Computed values

Formula & Symmetry & System & Theory & Remark & Result & expt. \\
\hline
ZnTe & P6422 & (10-12) surface & r2SCAN+rVV10 & - & VBM depth below vacuum 5.42 eV & ZnTe (cubic): ionisation energy 5.76 eV (298 K, photoelectric threshold) \\
orthorhombic Mn2EuO5 & Pbam, No. 55 & (201) facet & r2SCAN & - & work function φ 4.76 eV & - \\
rhombohedral Sb2TeSe2 & R3m, No. 160 & - & r2SCAN with spin-orbit coupling & - & r²SCAN spin-splitting energy ΔE at the VBM 158 meV; VBM k-linear spin-splitting strength (r2SCAN+SOC) 1.68 eV Å; Rashba contribution to the spin texture at the valence band edge (r2SCAN) 100 %; fraction of the valence-band-edge spin texture along a single axis (r2SCAN) 50 %; overall uniaxial spin fraction at the valence band maximum in r²SCAN 50 % & - \\
Ca2InPN4 & Pmn21 & - & LDA & - & mass per unit volume 4.26 g/cm3; decomposition energy ΔE_d (compound minus competing phases) 155 meV per atom & - \\
monoclinic NbGaO4 & C2/m, No. 12 & - & DD-r2SCANH with spin-orbit coupling & - & smallest vertical gap relative to the band gap E_g, both from DD-r2SCANH 0.29 eV & - \\
monoclinic CsSbI4 & C2/c, No. 15 & (010) facet & the study of adsorption in HSE06 (starting from r2SCAN+rVV10's structures) & - & adsorption energy E_ads of CO calculated with the HSE06 hybrid functional -0.08 eV & - \\
hexagonal Zn3Cu & P6_3/mmc, No. 194 & - & r2SCAN & - & G 57 GPa; elastic modulus (E) 148 GPa & - \\
monoclinic Hf15MgGe16 & Cm, No. 8 & - & r2SCAN & - & net spin moment 0.00 Bohr magnetons per atom & - \\
orthorhombic CuMgAs & Pnma, No. 62 & (100) facet & r2SCAN+rVV10 & may be polar & surface energy per unit area 1.04 J/m² & - \\
orthorhombic Ba2AsS3I & Pnma, No. 62 & - & r2SCAN+rVV10 & - & computed bandgap energy 2.81 eV & - \\
cubic ErAgRb2Cl6 & Fm-3m, No. 225 & - & r2SCAN+rVV10 & - & volume 28.9 Å^3/atom & - \\
orthorhombic AlMgSc3 & Cmcm, No. 63 & - & r2SCAN & - & heat of formation -0.23 eV atom⁻¹ & - \\
tetragonal NbSc2N3 & I4/mmm, No. 139 & (001) facet & r2SCAN & - & r2SCAN E_ads(NH3, molecular) -0.66 eV & - \\
orthorhombic Pd3B & Pnma, No. 62 & (001) facet & r2SCAN & on (001), with the saddle 0.64 eV below the gas & r2SCAN activation energy for H2S dissociation from the gas phase 0.00 eV & - \\
rhombohedral HfMgBi2O6 & R3, No. 146 & - & r2SCAN & - & volume 13.6 Å^3/atom & - \\
EuOI & P4/nmm & - & r2SCAN+rVV10 & - & volume 24.5 Å^3/atom & volume 24.41 Å³/atom (diffraction) \\
cubic MoSBr & F-43m, No. 216 & neutral molybdenum vacancy, Mo-rich & r2SCAN+rVV10 & - & energy of formation 2.08 eV & - \\
rhombohedral BiTlSe2 & R-3m, No. 166 & - & r2SCANh & - & net spin moment 0.00 Bohr magnetons per atom & - \\
tetragonal CuTa & P4/nmm, No. 129 & - & r2SCAN+rVV10 & - & net spin moment 0.00 Bohr magnetons per atom & - \\
tetragonal Cu2CaSi2 & I4/mmm, No. 139 & - & r2SCAN & - & volume 16.0 Å^3/atom & volume 16.32 Å³/atom (diffraction) \\
tetragonal ordered In0.5Al0.5Sb & P-4m2, No. 115 & - & HSE06 & - & computed minimum direct band gap 1.27 eV; computed band gap including spin-orbit coupling 1.03 eV & - \\
Li2ZnSnO4 & I-4m2 & (100) surface & r2SCAN & - & r²SCAN adsorption energy of H2O -0.74 eV & - \\
Ti2Zn2Al & I4/mmm & - & r2SCAN & - & volume 15.3 Å^3/atom & - \\
tetragonal Co8Fe & I4/mmm, No. 139 & Pt in dilute solid solution & r2SCAN & - & enthalpy of dissolution per Pt atom -0.49 eV; heat of solution of platinum at its solubility limit -0.02 eV; Pt solute misfit volume ΔV 4.7 Å3 & - \\
triclinic Cr7Mn16CdO32 & P1, No. 1 & - & HSE06 & - & mass per unit volume 5.04 g/cm3; decomposition energy ΔE_d (compound minus competing phases) 30 meV per atom & - \\
Sc5As4Te & Immm & - & r2SCAN+rVV10 & - & mass per unit volume 5.10 g/cm3; decomposition energy ΔE_d (compound minus competing phases) 30 meV per atom; atomization energy per atom 5.15 eV atom⁻¹; total density of states (TDOS) at E_F 0.21 per eV per atom & - \\
rhombohedral NbZr3C2N2 & R-3m, No. 166 & (01-18) facet & r2SCAN & - & r2SCAN E_ads(NH3, molecular) -0.85 eV & - \\
rhombohedral Sc21N11 & R3, No. 146 & no spin & r2SCAN & - & mass per unit volume 3.63 g/cm3; atomization energy per atom 5.72 eV atom⁻¹; total density of states (TDOS) at E_F 0.915 per eV per atom & - \\
triclinic AlAgSi3O8 & P-1, No. 2 & - & r2SCAN & - & volume 13.1 Å^3/atom & - \\
trigonal W18MnZn17N36 & P-3m1, No. 164 & - & r2SCAN & the magnetic order is undecided & maximum on-site magnetic moment 4.07 μB; μ_0M_s 0.08 T; energetic preference for ferromagnetism over the lowest-lying alternative ordering -1 meV per magnetic atom & - \\
hexagonal Ga2ZnAu2 & P6_3/mmc, No. 194 & - & r2SCAN & - & volume 18.6 Å^3/atom & - \\
rhombohedral CdIBr & R3m, No. 160 & - & HSE06 & - & computed bandgap energy 3.18 eV & - \\